DFT results

rhombohedral As3 Ga2 In3 Sb2 (R3m), (112̄0) surface, t_film = 8.6 Å
functional: DFT (r2SCAN)
computed minimum direct band gap: 1.099 eV

wolframite-type ScTaO4 (P2/c), (001) surface, 10.2 Å film
functional: DFT-PBEsol
computed minimum direct band gap: 3.295 eV

CuPt-ordered InAlP₂ (R3m)
functional: LAK
computed minimum direct band gap: 2.689 eV
observed: In0.5Al0.5P (zincblende random alloy, F-43m): smallest direct gap = 2.6 eV (film, low-temperature optical absorption)

diamond (carbon), (110) surface, slab thickness 18.9 Å, H-passivated
functional: HSE06@PBE
computed minimum direct band gap: 2.678 eV
observed: bulk C (diamond, Fd-3m): smallest direct gap = 7.4 eV (single crystal, 300 K, type IIa, optical)

SiGeO4 (P21)
functional: DFT-PBEsol
computed minimum direct band gap: 4.448 eV

Si (silicon), (111) surface, slab thickness 6.3 Å, H-passivated
functional: DFT-PBEsol
computed minimum direct band gap: 1.875 eV
observed: bulk Si (Fd-3m): smallest direct gap = 3.4 eV (298 K, at Γ)

trigonal Al2 As1 Ga1 Sb2 (P3m1), (112̄0) surface, t_film = 6.4 Å
functional: DFT-PBE
computed minimum direct band gap: 0.320 eV

monoclinic Bi1 Sb3 Sn2 Te8 (Pm)
functional: PBE0@PBE
remark: doubtful: the step to a band edge, which was taken from another method's bands, may not hold here
computed minimum direct band gap: 1.008 eV

Sn2S3Se (P21/m), sheet, 2 layers
functional: HSE06@PBE
computed minimum direct band gap: 1.785 eV

InAs, (110) film, about 9 Å thick, with P for the outermost As
functional: PBE+D3(BJ)
computed minimum direct band gap: 0.930 eV

orthorhombic Al1 As3 Ga1 In1 (Imm2), (100) surface, t_film = 4.1 Å
functional: HSE06@PBE
computed minimum direct band gap: 2.138 eV

Sn2GeSi (R3m), (11-20) surface, 6.5 Å film, hydrogen-capped
functional: DFT-PBE
computed minimum direct band gap: 1.388 eV

tetragonal Ge1 Si3 Sn2 (I4̄m2)
functional: GLLB-SC
computed minimum direct band gap: 0.572 eV

tetragonal F4 Mg1 Zn1 (P4̄2₁m)
functional: hybrid DFT (HSE06)
computed minimum direct band gap: 7.477 eV

GaP (gallium phosphide), (110) surface, t_film = 3.8 Å
functional: HSE06@PBE
computed minimum direct band gap: 2.834 eV
observed: bulk GaP (F-43m): smallest direct gap = 2.77 eV (298 K, spectroscopic ellipsometry)

alpha-bismuth(III) oxide (P2₁/c), (010) surface, t_film = 4.0 Å
functional: HSE06@PBE
computed minimum direct band gap: 4.285 eV
observed: bulk Bi2O3 (β, tetragonal, P-421c): band gap = 2.58 eV